| formula | symmetry | case | functional | remark | result | expt. |
|---|---|---|---|---|---|---|
| trigonal RbCsTeF$_{6}$ | P3 | biaxially strained by +0.5% in the (0001) plane | HSE | - | calculated lowest direct bandgap 6.266 eV | - |
| triclinic GaAgMgSe$_{2}$S | P1 | - | DD-PBE0 | - | calculated lowest direct bandgap 1.760 eV | - |
| monoclinic HfO$_{2}$ | - | - | GW (G₀W₀@HSE06) | - | calculated lowest direct bandgap 6.274 eV | smallest direct gap 5.61 eV (monoclinic, powder, 300 K, diffuse reflectance) |
| AgAlSe2 | P3m1 | -1.5% uniaxial strain along [1-100] | evGW0@r2SCAN | - | calculated lowest direct bandgap 2.193 eV | unstrained AgAlSe2 (chalcopyrite, I-42d): band gap 2.55 eV |
| Sr2Cu2ZnO2Se2 | I4/mmm | - | HSE | - | calculated lowest direct bandgap 1.885 eV | band gap 2.16 eV (powder, diffuse reflectance) |
| trigonal BiSrKBr$_{6}$ | P312 | - | HSE | - | calculated lowest direct bandgap 4.517 eV; G$_{H}$ 4.19 GPa; polycrystalline Young's modulus (Hill) 11.09 GPa; elastic modulus C$_{11}$ 21.78 GPa; elastic modulus C$_{12}$ 12.40 GPa; elastic modulus C$_{13}$ 6.85 GPa | - |
| orthorhombic CdBa$_{2}$O$_{3}$ | Immm | - | HSE | - | calculated lowest direct bandgap 3.065 eV | - |
| rhombohedral ScKSe$_{2}$ | R$\bar{3}$m | at the lattice parameters of KScS$_{2}$ | GGA-PBEsol | - | calculated lowest direct bandgap 1.909 eV | - |
| monoclinic YSeO$_{3}$F | P2$_{1}$/m | [100] axis strained uniaxially by +0.75% | GW (G₀W₀@r2SCAN) | - | calculated lowest direct bandgap 6.766 eV | - |
| cubic Cs$_{3}$TeO$_{4}$H | P$\bar{4}$3m | - | HSE | - | calculated lowest direct bandgap 2.481 eV | - |
| CsPdBr3 | C2/m | +1.5% biaxial strain in the (100) plane | r²SCAN | - | calculated lowest direct bandgap 1.484 eV | - |
| tetragonal AlZn$_{2}$AgS$_{4}$ | I$\bar{4}$2m | at the lattice parameters of NaZn$_{2}$AlS$_{4}$ | optB88-vdW | - | calculated lowest direct bandgap 1.661 eV | - |
| monoclinic Tl$_{2}$NaKCl$_{4}$ | P2/m | - | HISS+SOC | - | calculated lowest direct bandgap 4.539 eV | - |
| monoclinic BiYNa$_{2}$O$_{4}$ | P2/m | - | r²SCAN | - | calculated lowest direct bandgap 2.804 eV | - |
| monoclinic GaIn$_{3}$SbPAs$_{2}$ | Cm | - | HISS | - | calculated lowest direct bandgap 0.355 eV | - |
| KAgMgS2 | P2/c | - | HSE | - | calculated lowest direct bandgap 3.242 eV | - |
| monoclinic AlGaN$_{2}$ | Cm | - | r²SCAN | - | calculated lowest direct bandgap 3.466 eV | - |
| tetragonal AlScN$_{2}$ | P$\bar{4}$m2 | biaxially strained by +1% in the (110) plane | HSE | - | calculated lowest direct bandgap 4.219 eV | - |
| Ag2ZnSnS4 | I-42m | +1% biaxial strain in the (001) plane | HSE | - | calculated lowest direct bandgap 1.366 eV; E$_{strain}$ 0.888 meV/atom; average in-plane stress (tensile positive) 0.606 GPa | - |
| monoclinic CdCu$_{2}$SiSe$_{2}$Te$_{2}$ | C2 | - | evGW0@r2SCAN | - | calculated lowest direct bandgap 0.918 eV | - |
| BeZnO2 | I-42d | +1% biaxial strain in the (100) plane | r²SCAN | - | calculated lowest direct bandgap 3.330 eV | - |
| zinc-blende InSb | F-43m | -1.2% uniaxial strain along [001] | PBE0 | doubtful: the run may have ended in a false, metastable or unconverged electronic or spin state | calculated lowest direct bandgap 0.176 eV | unstrained InSb (F-43m): band gap 0.17 eV (298 K) |
| monoclinic HgMgS$_{2}$ | C2/m | at the lattice parameters of MgHgSe$_{2}$ | B3LYP | - | calculated lowest direct bandgap 3.119 eV | - |
| Cu2ZnBr4 | P-42m | at 1.5 GPa | HISS | - | calculated lowest direct bandgap 3.487 eV | - |
| tetragonal Zn$_{2}$SnPbTe$_{4}$ | I$\bar{4}$ | - | HSE12+SOC | - | calculated lowest direct bandgap 1.559 eV; directional harmonic mean hole mass ⟨1/m$_{h}$*⟩⁻¹ 0.536 mₑ | - |
| orthorhombic PtNa$_{2}$S$_{2}$ | Cmc2$_{1}$ | - | SCAN0 | - | calculated lowest direct bandgap 3.776 eV | - |
| orthorhombic Al$_{2}$Ru | Fddd | at p = 3 GPa | HSE | - | calculated lowest direct bandgap 1.786 eV | - |
| trigonal ZnBr$_{2}$ | P$\bar{3}$m1 | - | BEEF-vdW | - | calculated lowest direct bandgap 3.165 eV | - |
| Mg3Zn2O5 | R-3m | at 2 GPa | HSE | - | calculated lowest direct bandgap 4.802 eV | - |
| monoclinic Cd$_{3}$PbSe$_{2}$S$_{2}$ | C2 | sheared by +4.5% between the [001] and [010] axes | LDA | - | calculated lowest direct bandgap 1.757 eV | - |
| rhombohedral Zn$_{2}$Be$_{2}$MgS$_{5}$ | R3m | - | HSE | - | calculated lowest direct bandgap 4.045 eV | - |
| HBr phase III | - | - | HSE06+D3 | - | calculated lowest direct bandgap 6.044 eV | - |